First-principles data

Na₄Li₄HfSnO₈ in P1̄ by rSCAN (remark: doubtful: it includes the strain energy of another functional's geometry) → energy of mixing from Na2Li2HfO4 and Na2Li2SnO4 in the C2/m structure 7.918 meV/atom
Zr₂TiS₆, neutral vacancy on the Zr sublattice in a sheet, supercell of 27 atoms by DFT (r2SCAN) → height between the outermost atoms 3.058 Å, mean outward shift of the defect site's first shell of neighbours -0.293 Å, largest shift of a host atom 1.881 Å
Ba₄PtP (001) in C2/c, 6.3 Å thick film by DFT (r2SCAN) → density of states within about 0.2 eV of the Fermi level 0.805 states/eV per atom
Ti₂W₃ in R3̄m by EAM (force field) → volume 16.7 Å³ per atom
hafnium digermanide (HfGe₂) in P6₂22, (0001) slab, 11.6 Å thick film by HSEsol (remark: doubtful: it includes the strain energy of another functional's geometry) → surface energy 1.91 J/m²
Sr2SnO4 in Cmce, (110) surface, 7.8 Å film by HISS → ionization energy 6.52 eV
ScIn₂N₃ in Immm by hybrid DFT (HSE06) → theoretical widest gap near the Fermi level 1.913 eV, theoretical gap between filled and empty levels 1.913 eV
TaRuRhNi in Pmmm by DFT-PBEsol → density of states within about 0.4 eV of the Fermi level 0.832 states/eV per atom
SrCa5S6 in C2/m, (010) surface, 12.1 Å film by DFT-PBEsol → electron affinity 2.62 eV
Al₂NP in Pmc2₁ by hybrid DFT (HSE06) → theoretical band gap 1.34 eV
Heusler NbCo₂Al in Fm3̄m, vanadium at the Nb position, on 1 of 8 sublattice sites by DFT-PBEsol → density of states within about 0.4 eV of the Fermi level 0.541 states/eV per atom, spin polarisation near the Fermi level 21.18 %, net spin moment of the cell 15.95 μB, largest spin moment on one atom 1.001 μB
MgGa₂SnN₄ in I4̄2m, Nb at the Sn position, on 1 of 4 sublattice sites by hybrid DFT (HSE06) (remark: doubtful: it includes the strain energy of another functional's geometry) → substitution energy -1.34 eV
SrCaAu₂Ga₂ (112̄0) in P3̄m1, 9.1 Å thick film by DFT (r2SCAN) → surface energy 0.95 J/m²
Li₂NiIn (110) in F4̄3m, 10.8 Å thick film by DFT (r2SCAN) → work function 3.82 eV
LaPdHg (101̄0) in P6̄2m, 6.7 Å thick film by rev-vdW-DF2 (remark: doubtful) → density of states within about 0.2 eV of the Fermi level 0.697 states/eV per atom
AlBN₂ in P4̄m2, neutral vacancy on the N sublattice (next to 4 B), supercell of 32 atoms by DD-r2SCANH (remark: doubtful) → net spin moment of the cell 0.250 μB, largest spin moment on one atom 0.029 μB
TiAuZnGa in Pmmm, Ag substituting for Zn, 1 in 8 by hybrid DFT (HSE06) → density of states within about 0.4 eV of the Fermi level 0.479 states/eV per atom
Hf₄CN₃ (110) in P4/mmm, 4.5 Å thick film by hybrid DFT (HSE06) → work function 2.86 eV
Ir3PtCu4 in C2/m, Mn substituting for Cu (next to 6 Cu and 6 Ir), 1 in 16 by DFT-PBEsol (remark: doubtful) → net spin moment of the cell 2.969 μB
FePd₂O₆, neutral Pd antisite on the Fe site in a sheet, supercell of 36 atoms by DFT (r2SCAN) (remark: doubtful: the cells may differ in a second way, such as a distortion that only some of them made, so their differences needn't come from the stated change) → density of states within about 0.4 eV of the Fermi level 0.187 states/eV per atom, spin polarisation near the Fermi level 71.61 %, largest spin moment on one atom 3.310 μB
Ti2AlC MAX phase in P63/mmc, Cl substituting for C, 1 in 8 by DFT (r2SCAN) → lattice constant a 3.075 Å, lattice constant c 13.76 Å, mean distance from the doped site to its 6 nearest neighbours 2.282 Å, change in volume per atom 1.653 %
MgPd₂As, film, in (001) orientation,, ~8 Å thick, indexed on the ordered crystal's axes, outermost Mg replaced by In by HSE12s → density of states within about 0.2 eV of the Fermi level 0.359 states/eV per atom
Ti₃NbRu₃Co in Amm2, Al at the Co position, on 1 of 4 sublattice sites by DFT-PBEsol → density of states within about 0.4 eV of the Fermi level 0.646 states/eV per atom, spin polarisation near the Fermi level 7.44 %, net spin moment of the cell 4.426 μB, largest spin moment on one atom 1.264 μB
CsFeS₂O₈ in P3̄ by DFT-PBEsol (remark: not the ground state) → bulk modulus 26 GPa
Rh2CoSb in I4/mmm by r2SCAN+rVV10 → density of states within about 0.4 eV of the Fermi level 0.358 states/eV per atom, spin polarisation near the Fermi level -5.62 %, largest spin moment on one atom 1.979 μB; vs expt.: ordered moment 1.95 μB (single crystal, for Co, 25 K, XMCD sum rules)
Ag3Cu2Al5 in Cm, neutral Al vacancy (next to 4 Ag, 6 Al and 2 Cu), 30-atom cell by HISS → density of states within about 0.4 eV of the Fermi level 0.189 states/eV per atom
manganese tetraphosphide (MnP₄) in Cc, Fe at the Mn position (site 2 of 2), on 1 of 8 sublattice sites by r2SCAN+rVV10 → substitution energy 0.41 eV
ceria (CeO2) in Fm-3m, Ge substituting for O, 6.25% Ge by PBE0-1/3 → theoretical gap between filled and empty levels 2.431 eV
Mg8La in I4/mmm by hybrid DFT (HSE06) (remark: doubtful: it includes the strain energy of another functional's geometry) → formation energy -0.06 eV per atom
Ba₂ZrCrO₆ in Fm3̄m, Nb at the Cr position, on 1 of 4 sublattice sites by DFT (r2SCAN) → density of states within about 0.4 eV of the Fermi level 0.231 states/eV per atom, spin polarisation near the Fermi level 99.95 %, net spin moment of the cell 7 μB, largest spin moment on one atom 2.114 μB
La₂Zn₅Al₃ in P4̄m2, neutral C interstitial defect, 30-atom host supercell, chemical potentials taken from the elemental phases by N12 (remark: doubtful: it includes the strain energy of another functional's geometry) → formation energy 1.61 eV
indium antimonide-I, neutral vacancy on the Sb sublattice, supercell of 32 atoms by B3LYP → largest spin moment on one atom 0.026 μB